Calculated properties

According to OFR2, orthorhombic CoSbTe (Pmn21, no. 31) (fixed IrSbTe cell) has a density of electronic states g(E) within roughly 0.2 eV on either side of the Fermi level of 0.267 states/eV per atom.
At the MS-PBEl level, tetragonal LaMnTiSi2 (I-4m2, no. 119) (fixed LaMnTiGe2 cell) (remark: doubtful) shows a density of electronic states g(E) within roughly 0.2 eV on either side of the Fermi level of 0.640 states/eV per atom, a spin polarisation of the electronic states near the Fermi level of -41.05 % and a largest atomic spin magnetic moment of 3.046 μB.
According to r2SCAN, trigonal Rh3Zn2Sb (P-3m1, no. 164) (ε = -2.4% along [11-20], all other strain components zero) has a density of electronic states g(E) within roughly 0.2 eV on either side of the Fermi level of 0.486 states/eV per atom and a uniaxial stress (+ tensile, − compressive) of -7.251 GPa.
According to TM, Ti4PbC2Se (P-6m2) has a density of electronic states g(E) within roughly 0.2 eV on either side of the Fermi level of 0.465 states/eV per atom.
According to r2SCAN, hexagonal Zr2SiC (P63/mmc, no. 194) has a density of electronic states g(E) within roughly 0.2 eV on either side of the Fermi level of 0.358 states/eV per atom, an arithmetic mean of the Voigt and Reuss shear moduli of 100.6 GPa, a VRH-averaged elastic modulus E of 249.0 GPa, a C11 of 272.6 GPa, a C12 of 83.10 GPa and a C13 of 107.3 GPa.
At the r2SCAN+SOC level, LuPt2Al (Fm-3m) (on the lattice of ScPt2Al) shows a density of electronic states g(E) within roughly 0.2 eV on either side of the Fermi level of 0.390 states/eV per atom and a mean Fermi velocity ⟨vF⟩ of 7.994 10⁵ m/s.
According to rev-vdW-DF2, Co2Ga3 (P-3m1) (+1% uniaxial strain along [0001]) has a density of electronic states g(E) within roughly 0.2 eV on either side of the Fermi level of 0.834 states/eV per atom.
According to LDA, rhombohedral GaCoF6 (R-3, no. 148) has a density of electronic states g(E) within roughly 0.2 eV on either side of the Fermi level of 0.903 states/eV per atom, a spin polarisation of the electronic states near the Fermi level of -99.96 % and a largest atomic spin magnetic moment of 3.046 μB.
At the PBEsol level, orthorhombic FePtPd3Ni3 (Pmm2, no. 25) shows a density of electronic states g(E) within roughly 0.2 eV on either side of the Fermi level of 1.218 states/eV per atom, a spin polarisation of the electronic states near the Fermi level of -51.29 % and a largest atomic spin magnetic moment of 3.090 μB.
At the r2SCAN level, orthorhombic V4AlB5 (Amm2, no. 38) (P = 1.5 GPa) shows a density of electronic states g(E) within roughly 0.2 eV on either side of the Fermi level of 0.444 states/eV per atom.
At the HISS level, RuFeCoGa (F-43m) shows a density of electronic states g(E) within roughly 0.2 eV on either side of the Fermi level of 0.500 states/eV per atom, a spin polarisation of the electronic states near the Fermi level of -65.77 % and a largest atomic spin magnetic moment of 3.417 μB.
At the PBEsol level, orthorhombic GeSiC (Ima2, no. 46) (P = 4.5 GPa) shows a density of electronic states g(E) within roughly 0.2 eV on either side of the Fermi level of 0.395 states/eV per atom.
According to OFR2, hexagonal CaRh3Ge2 (P6/mmm, no. 191) (ε = -3% along [0001], all other strain components zero) (remark: doubtful: the k-mesh, or the interpolation on it, may be too coarse) has a density of electronic states g(E) within roughly 0.2 eV on either side of the Fermi level of 0.298 states/eV per atom.
At the LDA level, orthorhombic ordered Zr0.5Ti1.5Si (Fmm2, no. 42) (remark: doubtful: the average over energy may be far from the value at the Fermi level itself, and can even change the other way) shows a density of electronic states g(E) within roughly 0.2 eV on either side of the Fermi level of 0.607 states/eV per atom.
At the PBEsol level, monoclinic FePt2Mn6 (C2/m, no. 12) (fixed FePt2Ni6 cell) (remark: doubtful) shows a density of electronic states g(E) within roughly 0.2 eV on either side of the Fermi level of 1.088 states/eV per atom, a spin polarisation of the electronic states near the Fermi level of -12.12 % and a largest atomic spin magnetic moment of 1.631 μB.
According to HSE06, Mn3Sn (P63/mmc) has a density of electronic states g(E) within roughly 0.2 eV on either side of the Fermi level of 0.409 states/eV per atom, a spin polarisation of the electronic states near the Fermi level of -29.18 % and a largest atomic spin magnetic moment of 3.583 μB. In the lab, it shows an ordered moment of 3 μB (for Mn, by neutron diffraction).
At the r2SCAN level, hexagonal MnFe (P-6m2, no. 187) (P-6m2 ordering, 56% unlike pairs) shows a density of electronic states g(E) within roughly 0.2 eV on either side of the Fermi level of 1.124 states/eV per atom.
According to r2SCAN, D03 triiron aluminide (+2% biaxial strain in (111), no Poisson relaxation) has a density of electronic states g(E) within roughly 0.2 eV on either side of the Fermi level of 0.877 states/eV per atom, a mean Fermi velocity ⟨vF⟩ of 3.094 10⁵ m/s, a spin polarisation of the electronic states near the Fermi level of -62.44 % and a largest atomic spin magnetic moment of 2.735 μB. Experiment gives unstrained Fe3Al (Fm-3m) an ordered moment of 1.46 μB (for Fe, Fe II site, average).
According to PBEsol, La3Li2Sn2 (Immm) has a density of electronic states g(E) within roughly 0.2 eV on either side of the Fermi level of 1.045 states/eV per atom.
According to PBEsol, LaZnAl (P63mc) (remark: doubtful: the average over energy may be far from the value at the Fermi level itself, and can even change the other way) has a density of electronic states g(E) within roughly 0.2 eV on either side of the Fermi level of 0.267 states/eV per atom.
At the r2SCAN level, monoclinic Zr8MnNi (C2/m, no. 12) (uniaxial [010] strain of -1.5%) shows a density of electronic states g(E) within roughly 0.2 eV on either side of the Fermi level of 1.077 states/eV per atom, a strain energy of 1.992 meV atom⁻¹ and a uniaxial stress (+ tensile, − compressive) of -2.289 GPa.
According to vdW-DF, tetragonal Ni3Zn (I4/mmm, no. 139) has a density of electronic states g(E) within roughly 0.2 eV on either side of the Fermi level of 1.075 states/eV per atom, a spin polarisation of the electronic states near the Fermi level of -32.95 % and a largest atomic spin magnetic moment of 0.264 μB.
According to r2SCAN+D3(BJ), monoclinic ordered Sn0.5Ge0.5Pb2 (Cm, no. 8) (P = 2 GPa) has a density of electronic states g(E) within roughly 0.2 eV on either side of the Fermi level of 0.177 states/eV per atom.
According to rev-vdW-DF2, monoclinic ZrTaSnS6 (Cm, no. 8) (+1% biaxial strain in (001), no Poisson relaxation) has a density of electronic states g(E) within roughly 0.2 eV on either side of the Fermi level of 0.272 states/eV per atom, a strain energy of 1.150 meV atom⁻¹ and an average in-plane stress (tensile positive) of 0.925 GPa.
At the PBEsol level, AlNi2Cu5 (C2/m) (at 20 GPa) shows a density of electronic states g(E) within roughly 0.2 eV on either side of the Fermi level of 0.366 states/eV per atom.
According to r2SCAN, tetragonal Zr2RuPt3Si4 (P-4m2, no. 115) (P = 20 GPa) has a density of electronic states g(E) within roughly 0.2 eV on either side of the Fermi level of 0.316 states/eV per atom.
At the HSE06 level, rhombohedral Au3Cu2 (R-3m, no. 166) (fixed Pt3Cu2 cell) shows a density of electronic states g(E) within roughly 0.2 eV on either side of the Fermi level of 0.225 states/eV per atom.
At the r2SCAN+rVV10 level, trigonal GeWS2Se2 (P-3m1, no. 164) shows a density of electronic states g(E) within roughly 0.2 eV on either side of the Fermi level of 0.209 states/eV per atom.
According to PBEsol, orthorhombic Sc4Sb3Se (Cmmm, no. 65) ((001) in-plane biaxial strain of +0.5%) has a density of electronic states g(E) within roughly 0.2 eV on either side of the Fermi level of 0.323 states/eV per atom, a strain energy of 0.479 meV atom⁻¹ and an average in-plane stress (tensile positive) of 0.698 GPa.
According to PBEsol+SOC, Fe5Ga2Al (I4/mmm) (spins ferromagnetic) has a density of electronic states g(E) within roughly 0.2 eV on either side of the Fermi level of 1.146 states/eV per atom, a largest atomic spin magnetic moment of 2.404 μB and a max. abs. orbital moment on a single atom of 0.048 μB.
At the HSE06 level, Mg4Pt2Ag (R-3m) (-1.6% biaxial strain in the (0001) plane) shows a density of electronic states g(E) within roughly 0.2 eV on either side of the Fermi level of 0.280 states/eV per atom.
At the LDA (VWN) level, Ir3Si2 (P-3m1) (+2% biaxial strain in the (0001) plane) shows a density of electronic states g(E) within roughly 0.2 eV on either side of the Fermi level of 0.209 states/eV per atom.